Simulation summary

r2SCAN predicts that AlGa₂Au₃ (space group Pmmn) has a ratio of absorption cross-section to particle volume for a small sphere suspended in water at wavelengths of 400 to 700 nm of 9.2 μm²/μm³ and a ratio of absorption cross-section to particle volume for a small sphere suspended in water at wavelengths of 700 to 1350 nm of 3.6 μm²/μm³.
r2SCAN predicts that Cu₂ZrSc (space group P4/mmm) has an ε_1 at 633 nm of -3.1 and an ε_2 at 633 nm of 11.
r2SCAN gives Nb₂AcCsO₇ (space group P4/mmm) a V_zz at the Cs nucleus of 2.06 ×10²¹ V/m², a quadrupole asymmetry parameter for cesium of 0.00, an absolute value of eQV_zz/h at the cesium nucleus of 0.171 MHz, a maximum cesium nuclear quadrupole resonance (NQR) frequency of 0.037 MHz, a V_zz at the Ac nucleus of 8.40 ×10²¹ V/m² and a quadrupole asymmetry parameter for actinium of 0.00.
r2SCAN predicts that TlFrF₃ (space group Fm3̄m) has a Tl 6s electron count per atom (filled states) of 1.2, a band center ε_6s − E_VBM of occupied Tl states of -3.30 eV, a Tl 6p electron count per atom (filled states) of 0.5, a band center ε_6p − E_VBM of occupied Tl states of -4.09 eV, a F 2p electron count per atom (filled states) of 5.7 and a band center ε_2p − E_VBM of occupied F states of -2.90 eV.
r2SCAN gives Bi₃CaO₇ (space group Pnma) a Fermi-level DOS projected onto Ca 3d orbitals (per eV per Ca atom) of 0.031, a Fermi-level DOS projected onto Bi 6s orbitals (per eV per Bi atom) of 0.19, a Fermi-level DOS projected onto Bi 6p orbitals (per eV per Bi atom) of 0.070 and a Fermi-level DOS projected onto O 2p orbitals (per eV per O atom) of 0.29.
r2SCAN gives CsAuI₄O₁₂ (space group C2) an avg. Bader charge (Cs) of 0.91 e, an avg. Bader charge (Au) of 1.27 e, an avg. Bader charge (I) of 2.67 e and an avg. Bader charge (O) of -1.07 e.
HSE06 gives silicon monophosphide (space group C2/m) a calculated bandgap of 1.62 eV. In experiments on SiP (Cmc21), the band gap is 1.71 eV.
r²SCAN+rVV10 predicts that NaAuI6 (space group P-1) has an energy above hull (E_hull) of 22 meV/atom, an energy of cohesion of 2.08 eV atom⁻¹, a crystal density of 5.03 g/cm³ and a DFT+SOC formation energy of -0.367 eV atom⁻¹.
r²SCAN+rVV10 gives C₆H₁₂O₂N₂ (space group P1̄) a N 2p electron count per atom (filled states) of 4.2 and a band center ε_2p − E_VBM of occupied N states of -4.72 eV.
r2SCAN gives Hf₆Rb₂O₁₃ (space group C2/m) an electron effective mass along a direction 2° from [101̄] of 0.56 m0, an effective electron mass in the b direction of 0.68 m0 and an electron effective mass along a direction 28° from [101] of 0.70 m0.
r2SCAN predicts that GaV₄Nb (space group Cmmm) has a largest local spin moment inside an integration sphere of 1.20 μB.
r2SCAN predicts that Zr₃BiF₁₅ (space group P1̄) has an electron density-of-states effective mass of 5.6 m0, a 300 K effective density of conduction-band states N_C of 3.3e+20 cm⁻³, a splitting between the lowest and second-lowest conduction bands of 0.00 eV, an effective mass of holes of 7.0 m0, a m_dh* of 6.2 m0 and an effective density of states at the valence band edge at 300 K of 3.9e+20 cm⁻³.